Simulation summary

Crystal & Symmetry & Case & Functional & Remark & Result & measured \\
\hline
InTe & I4/mcm & - & r²SCAN & - & formation enthalpy -0.39 eV/atom & formation enthalpy = -17.2 kcal/mol (298 K) \\
Nb1 O5 Ta1 & Pm & neutral O monovacancy (V_{O}) (site 5 of 5), calculated in a cell of 28 atoms & PBEsol & doubtful: the moment doesn't fit the electron count, so bands are partly filled on this k-mesh & net spin magnetization integrated over the cell 0.997 Bohr magnetons; maximum local spin moment 0.375 Bohr magnetons & - \\
ordered Al0.5In0.5 & P4/mmm & - & LDA & - & volume 20.6 Å³/atom & - \\
Mo1 N2 Ti3 & Imm2 & - & PBEsol & - & formation enthalpy -1.22 eV/atom & - \\
GaAl2AsSb2 & P3m1 & - & PBE+D3 & doubtful: it includes the strain energy of another functional's geometry & formation enthalpy -0.22 eV/atom & - \\
Cr2 N2 Nb1 W1 & P4/nmm & - & MACE-MPA-0 (machine-learned potential) & - & formation enthalpy -0.51 eV/atom & - \\
Ba2 O9 Sn2 Sr1 Zr1 & P3m1 & - & MACE-MPA-0 (machine-learned potential) & - & formation enthalpy -2.69 eV/atom & - \\
RuIr & P-6m2 & (11-20) surface, 8.1 Å film & PBEsol & - & E_vac − E_F 4.86 eV & - \\
InAlO3 & R32 & - & HSE06@PBE & - & theoretical E_g 3.91 eV & - \\
Cd2PCl & R3m & (11-20) surface, 10.8 Å film & SevenNet-l3i5 (machine-learned potential) & - & surface energy γ 0.20 J/m2 & - \\
Na2Cu2TeO6 & C2/m & - & r²SCAN & - & a 5.774 angstrom; lattice parameter b 8.648 angstrom; lattice parameter c 5.943 angstrom & a = 5.706, b = 8.675, c = 5.938 Å (single crystal, single-crystal X-ray diffraction, on the paper's own axes) \\
FeAs4 & C2/c & (001) surface, 14.8 Å film & PBEsol & doubtful & mean NN distance 2.310 angstrom; slab thickness between the outermost nuclei 12.77 angstrom; separation of the closest pair of atoms 2.212 angstrom & - \\
Ge1 Sb2 Se2 Te2 & R3m & ultrathin sheet, 1 ML & LAK & doubtful & electron affinity χ 4.86 eV & - \\
ordered W0.25Mo0.75STe & P3m1 & - & r²SCAN & - & theoretical E_gap (HOMO-LUMO) 0.000 eV & - \\
In1 P2 Tl1 & R3m & (11-20)-oriented surface, 10.7 Å thick film & PBE & - & theoretical E_g 0.53 eV & - \\
ordered Sn0.5Si0.5O2 & Cmmm & Ag-for-Si substitution (Ag_{Si}), on 1 of 4 sublattice sites & PBEsol & - & substitution energy 8.87 eV & - \\
Ta3NbC4 & P-6m2 & - & LDA & - & density of states N(E) averaged over approximately E_F ± 0.4 eV 0.398 states/eV per atom & - \\
body-centered cubic niobium & - & - & PBE & - & density of states N(E) averaged over approximately E_F ± 0.4 eV 1.377 states/eV per atom & - \\
chalcopyrite cadmium germanium arsenide & - & - & r²SCAN & - & a 5.981 angstrom; lattice parameter c 11.30 angstrom & a = 5.942 Å (chalcopyrite, X-ray diffraction) \\
Co & Fm-3m & - & PBE & - & density of states N(E) averaged over approximately E_F ± 0.2 eV 1.131 states/eV per atom; mean Fermi velocity ⟨v_F⟩ 3.823 10⁵ m/s; spin polarization P close to the Fermi level -73.52 %; maximum local spin moment 1.692 Bohr magnetons & Co (cubic close-packed (fcc), nanocrystalline, Fm-3m): ordered moment = 1.8 μB (film, 21.6 nm, for Co, 300 K, SQUID magnetometry) \\
ordered ZrSnS0.5Se3.5 & Cm & ultrathin sheet, 1 ML & LDA & - & E_vac − E_F 6.09 eV & - \\
ordered Zr0.5Ti0.5Si2 & Amm2 & (010)-oriented surface, 5.4 Å thick film & PBE & doubtful: it includes the strain energy of another functional's geometry & surface energy γ 2.02 J/m2 & - \\
ThSi2-type barium digermanide & - & (110)-oriented surface, 10.0 Å thick film & PW91 & - & E_vac − E_F 3.22 eV & - \\
H2 Ni1 O2 & P-3m1 & ultrathin sheet, 1 ML & r²SCAN+rVV10 & - & electron affinity χ 1.04 eV & - \\
Cd1 Pb1 S1 Se1 & P63mc & - & PBE & without LO-TO splitting & ω_max(Γ) 209 cm-1 & - \\
cubic BaNbO3 & - & - & r²SCAN & - & density of states N(E) averaged over approximately E_F ± 0.4 eV 0.253 states/eV per atom; G_VRH 96.95 GPa; isotropic Young's modulus in the Voigt–Reuss–Hill (VRH) scheme 247.6 GPa; elastic stiffness c11 340.5 GPa; elastic stiffness c12 107.5 GPa; elastic stiffness c44 85.74 GPa & - \\
bcc molybdenum & - & (311)-oriented surface, 6.6 Å thick film & PBEsol & - & density of states N(E) averaged over approximately E_F ± 0.2 eV 0.946 states/eV per atom & - \\
ordered CdTe0.75Se0.25 & P63mc & - & PET-OMat-S (machine-learned potential) & - & ΔE_mix vs. P63mc CdTe and P63mc CdSe 5.677 meV per atom & - \\
Fe2 Ni1 & P-3m1 & (10-10)-oriented surface, 10.5 Å thick film & PET-OMat-S (machine-learned potential) & - & surface energy γ 2.25 J/m2 & - \\
ordered Sr0.5Ca0.5TiO3 & I-42m & - & r²SCAN & - & formation enthalpy -3.44 eV/atom & - \\
Al2 Ga1 P3 & Imm2 & - & HSE06@PBE & - & theoretical E_g 2.28 eV & - \\
Al1 Ga2 O6 Sc1 & R3 & neutral Ga monovacancy (V_{Ga}) (site 2 of 2), supercell size: 40 atoms, reference: pure elements & PBEsol & - & formation enthalpy 8.69 eV & - \\